Computed values

We ran GGA-PBEsol on δ-TiH$_{2}$ (Fm-3m) (-1.2% uniaxial strain along [111]) and found that its calculated band gap is 0.00 eV. As measured, unstrained TiH2 (Fm-3m) has a band gap of 0 eV (metallic, no gap).

We ran PET-MAD-S 1.6 (machine-learned potential) on SrAgBi (P63/mmc) and found that its volume is 30.2 Å³/atom. As measured, it has a volume of 29.10 Å³/atom (diffraction).

We ran PET-MAD-S 1.6 (machine-learned potential) on Hf$_{3}$TiC$_{4}$ (P4/mmm) and found that its formation energy is -1.07 eV/atom.

When BaPtSi3 (I4mm) (-1.5% uniaxial strain along [001]) is calculated with r²SCAN (remark: without LO-TO splitting), the highest zone-center phonon frequency is 355 cm-1.

When ZnSe (P4/nmm) (-3% biaxial strain in the (001) plane) is calculated with r²SCAN+D3(BJ) (remark: without LO-TO splitting), the highest zone-center phonon frequency is 261 cm-1. Experimentally, unstrained ZnSe (zinc blende, F-43m) has a highest zone-centre phonon of 205 cm⁻¹ (powder, 300 K, Raman scattering).

When ReMoO$_{6}$ (P4/mmm) (-2% biaxial strain in the (001) plane) is calculated with PET-MAD-S 1.6 (machine-learned potential), the energy relative to the unstrained cell is 23.14 meV/atom and the mean in-plane stress, positive in tension is -14.77 GPa.

When VNi$_{3}$Si$_{8}$ (Cmmm) is calculated with GGA-PBEsol, the density of states within about 0.4 eV of the Fermi level is 0.437 states/eV per atom.

When AuNiPdGe (P3m1) is calculated with GGA-PBEsol, the volume is 14.7 Å³/atom.

We ran GGA-PBE on BaPbF$_{4}$ (R-3m) (remark: without LO-TO splitting) and found that its highest zone-center phonon frequency is 282 cm-1.

We ran r²SCAN+D3(BJ) on a two-dimensional crystal of AlI$_{3}$ (+2% biaxial strain in its plane) and found that its calculated smallest direct gap is 2.985 eV.

When rock-salt ScN (Fm-3m) (-3% biaxial strain in the (001) plane) is calculated with BLYP, the calculated band gap is 0.00 eV. When unstrained ScN (Fm-3m) is measured, the band gap is 0.9 eV.

We ran SevenNet-l3i5 (machine-learned potential) on Sn$_{4}$Ge$_{3}$Si$_{5}$ (Cm) (+3% biaxial strain in the (100) plane, other dimensions held) and found that its energy relative to the unstrained cell is 18.08 meV/atom and its mean in-plane stress, positive in tension is 3.323 GPa.

When Ba2SnTiO6 (Pmm2) (on the lattice of Sr2SnTiO6) is calculated with GGA-PBEsol, the calculated band gap is 2.27 eV.

When Ru$_{2}$CoPtSi$_{8}$ (R3m) is calculated with GGA-PBEsol, the formation energy is -0.44 eV/atom.

We ran GGA-PBEsol on L12 Pd3Au (Pm-3m) (+2% biaxial strain in the (110) plane) and found that its volume is 15.5 Å³/atom.

When Ni$_{2}$In$_{3}$ (P-3m1) is calculated with GGA-PBEsol, the density of states within about 0.2 eV of the Fermi level is 0.325 states/eV per atom, the Drude plasma energy (mean over directions) is 5.175 eV, the Drude plasma energy (in the basal plane) is 5.532 eV, the Drude plasma energy (along c) is 4.374 eV, the resistivity times mean free path, ρλ (mean over directions) is 14.08 10⁻¹⁶ Ω m² and the resistivity times mean free path, ρλ (in the basal plane) is 12.55 10⁻¹⁶ Ω m².

When In$_{2}$ScGaO$_{6}$ (R3) (-1.6% uniaxial strain along [11-20]) is calculated with GGA-PBE, the volume is 12.0 Å³/atom.

When Cu$_{3}$TaAs$_{2}$I$_{2}$ (Cmm2) (-1.5% biaxial strain in the (010) plane) is calculated with PW91, the volume is 25.2 Å³/atom.

When Al$_{3}$Sn (I4/mmm) is calculated with PET-OMat-S (machine-learned potential), the lowest optical phonon at the zone centre (negative if imaginary) is 78.42 cm⁻¹.

We ran GGA-PBEsol on In$_{2}$GaPAs$_{2}$ (P3m1) (+3% uniaxial strain along [0001]) and found that its lowest optical phonon at the zone centre (negative if imaginary) is 45.77 cm⁻¹.

We ran HSE06@PBE on a sheet of BiSbS3 and found that its ionization energy is 6.70 eV.

When CuNi$_{2}$P$_{2}$O$_{8}$ (P2$_{1}$/c) is calculated with PBE+U, the formation energy is -2.05 eV/atom.

We ran DFT-LDA on BaCd$_{2}$PSb (P3m1) and found that its volume is 26.8 Å³/atom.

When W3Mo (Cmmm) is calculated with PW91, the calculated band gap is 0.00 eV.